Within PBEsol, a (100) slab of HfWNi<sub>4</sub> (~8 Å thick ({001} of the parent tetragonal lattice), outermost Ni replaced by Pt) is found to have a work function φ of 5.19 eV.

The (11-20) surface of NiRu (R-3m) (6.6 Å film) was studied in PBE, where its work function φ equals 4.60 eV.

Within PBEsol, orthorhombic Ta<sub>2</sub>NbGe<sub>6</sub>(001) (#21) (20.3 Å slab) is found to have a work function φ of 4.41 eV.

trigonal Nb<sub>2</sub>CN(10-10) (#164) (10.4 Å slab) was studied in PBE, where its work function φ equals 3.52 eV.

The (11-20) surface of GdInN2 (R-3m) (7.0 Å film) was studied in PBE, where its work function φ equals 3.56 eV.

Within RPBE, a two-dimensional structure of hexagonal niobium diselenide (#194) (number of layers: 3) is found to have a work function φ of 5.47 eV. As measured, NbSe2 (P63/mmc) has a work function of 5.9 eV.

A (001) slab of hafnium disilicide (t ≈ 9 Å, outermost Hf atoms replaced with Ta) was studied in PBEsol, where its work function φ equals 4.49 eV.

The (11-20) surface of NiAs-type CrSb (P63/mmc) (4.0 Å film) was studied in LDA, where its work function φ equals 5.32 eV.